Simulation summary

Formula & Symmetry & Case & Theory & Result & observed \\
\hline
Al$_{5}$NiPt$_{4}$ & P3m1, No. 156 & - & PBEsol & near-Fermi-level density of states (DOS, window half-width ≈ 0.2 eV) 0.407 states/eV per atom & - \\
Zr2CSn MAX phase & P63/mmc & +1.5% biaxial strain in the (0001) plane, other dimensions held & PBEsol & near-Fermi-level density of states (DOS, window half-width ≈ 0.2 eV) 0.394 states/eV per atom; energy difference ΔE with respect to the unstrained lattice 7.222 meV atom⁻¹; average in-plane stress (σ$_{xx}$ + σ$_{yy}$)/2 (tensile > 0) 4.476 GPa & - \\
Ti$_{3}$LaSi$_{4}$ & Pm, No. 6 & - & LDA & near-Fermi-level density of states (DOS, window half-width ≈ 0.2 eV) 0.553 states/eV per atom & - \\
ZrTaTi2Si4 & Pmmm & - & PBE & near-Fermi-level density of states (DOS, window half-width ≈ 0.2 eV) 0.533 states/eV per atom & - \\
SnP & P-6m2, No. 187 & - & PBEsol & near-Fermi-level density of states (DOS, window half-width ≈ 0.2 eV) 0.390 states/eV per atom; average band velocity magnitude at E$_{F}$ 10.47 10⁵ m/s; energy relative to the I4mm phase 157.5 meV atom⁻¹ & - \\
Fe5Mn3Pt2 & R-3m & - & PBEsol & near-Fermi-level density of states (DOS, window half-width ≈ 0.2 eV) 1.542 states/eV per atom; spin polarisation near the Fermi level 3.12 %; maximum atom-resolved spin moment 2.736 Bohr magnetons & - \\
NbRuO$_{4}$ & Cmmm, No. 65 & - & PBEsol & near-Fermi-level density of states (DOS, window half-width ≈ 0.2 eV) 0.686 states/eV per atom; spin polarisation near the Fermi level -16.98 %; maximum atom-resolved spin moment 0.228 Bohr magnetons & - \\
WNb$_{2}$Ta$_{2}$Ge$_{5}$ & R-3m, No. 166 & - & PW91 & near-Fermi-level density of states (DOS, window half-width ≈ 0.2 eV) 0.719 states/eV per atom & - \\
Si$_{2}$GeSn & P3m1, No. 156 & - & revPBE & near-Fermi-level density of states (DOS, window half-width ≈ 0.2 eV) 0.091 states/eV per atom & - \\
ZnPbSSe & P4/mmm, No. 123 & - & WC & near-Fermi-level density of states (DOS, window half-width ≈ 0.2 eV) 0.221 states/eV per atom; average band velocity magnitude at E$_{F}$ 6.934 10⁵ m/s & - \\
half-Heusler NiMnSb & F-43m & - & PBEsol & near-Fermi-level density of states (DOS, window half-width ≈ 0.2 eV) 0.242 states/eV per atom; average band velocity magnitude at E$_{F}$ 8.143 10⁵ m/s; spin polarisation near the Fermi level 93.49 %; maximum atom-resolved spin moment 3.614 Bohr magnetons; direction-averaged ω$_{p}$ 5.205 eV; bulk resistivity × MFP, directional mean 15.43 10⁻¹⁶ Ω m² & ordered moment = 3.85 μB (half-Heusler, for Mn, spin moment only, XMCD sum rules); NiMnSb (F-43m): plasma energy = 4.46 eV (film, 300 K, IR reflectance) \\
Nb$_{2}$BiSbS$_{4}$ & P-3m1, No. 164 & - & LDA & near-Fermi-level density of states (DOS, window half-width ≈ 0.2 eV) 0.245 states/eV per atom & - \\
rock-salt HfN & Fm-3m & - & PBE & near-Fermi-level density of states (DOS, window half-width ≈ 0.2 eV) 0.313 states/eV per atom; average band velocity magnitude at E$_{F}$ 10.60 10⁵ m/s & - \\
WNbAsP$_{3}$ & Cm, No. 8 & +2.4% biaxial strain parallel to (001), zero out-of-plane strain & r²SCAN & near-Fermi-level density of states (DOS, window half-width ≈ 0.2 eV) 0.427 states/eV per atom & - \\
CeN$_{2}$ & Fm-3m, No. 225 & pressure: 6 GPa & PBEsol & near-Fermi-level density of states (DOS, window half-width ≈ 0.2 eV) 0.876 states/eV per atom; average band velocity magnitude at E$_{F}$ 3.352 10⁵ m/s & - \\
Pb3Si & R3m & - & optB86b-vdW & near-Fermi-level density of states (DOS, window half-width ≈ 0.2 eV) 0.278 states/eV per atom; average band velocity magnitude at E$_{F}$ 5.950 10⁵ m/s & - \\
rock-salt InAs & Fm-3m, No. 225 & - & r²SCAN & near-Fermi-level density of states (DOS, window half-width ≈ 0.2 eV) 0.539 states/eV per atom; average band velocity magnitude at E$_{F}$ 7.871 10⁵ m/s; G$_{H}$ 32.39 GPa; Hill Young's modulus E$_{H}$ 84.50 GPa; single-crystal elastic constant C11 145.2 GPa; single-crystal elastic constant C12 35.49 GPa & InAs (F-43m): shear modulus = 29.5 GPa (isotropic average of measured elastic constants), Young's modulus = 74 GPa \\
Al$_{4}$Cu & Ccce, No. 68 & - & r²SCAN & near-Fermi-level density of states (DOS, window half-width ≈ 0.2 eV) 0.303 states/eV per atom & - \\
Cd$_{2}$CaS$_{3}$ & Cmmm, No. 65 & - & PBE & near-Fermi-level density of states (DOS, window half-width ≈ 0.2 eV) 0.166 states/eV per atom & - \\
SnHfS$_{4}$ & R-3m, No. 166 & - & PBE & near-Fermi-level density of states (DOS, window half-width ≈ 0.2 eV) 0.567 states/eV per atom & - \\
Ni$_{3}$PtSi$_{4}$ & R3, No. 146 & - & r²SCAN & near-Fermi-level density of states (DOS, window half-width ≈ 0.2 eV) 0.348 states/eV per atom & - \\
CoMoSi & F-43m, No. 216 & -2% isotropic strain within the (001) plane & PBEsol & near-Fermi-level density of states (DOS, window half-width ≈ 0.2 eV) 1.360 states/eV per atom; average band velocity magnitude at E$_{F}$ 1.905 10⁵ m/s; spin polarisation near the Fermi level 26.12 %; maximum atom-resolved spin moment 0.267 Bohr magnetons; energy difference ΔE with respect to the unstrained lattice 12.76 meV atom⁻¹; average in-plane stress (σ$_{xx}$ + σ$_{yy}$)/2 (tensile > 0) -7.342 GPa & - \\
PtCu$_{3}$ & Imm2, No. 44 & constrained to the Ru$_{3}$Pt lattice & PBE & near-Fermi-level density of states (DOS, window half-width ≈ 0.2 eV) 0.441 states/eV per atom; average band velocity magnitude at E$_{F}$ 6.274 10⁵ m/s & - \\
Fe3Ge & Pm-3m & - & BLYP & near-Fermi-level density of states (DOS, window half-width ≈ 0.2 eV) 0.789 states/eV per atom; average band velocity magnitude at E$_{F}$ 3.094 10⁵ m/s; spin polarisation near the Fermi level -7.67 %; maximum atom-resolved spin moment 2.452 Bohr magnetons & ordered moment = 2.2 μB (for Fe, by magnetisation measurements) \\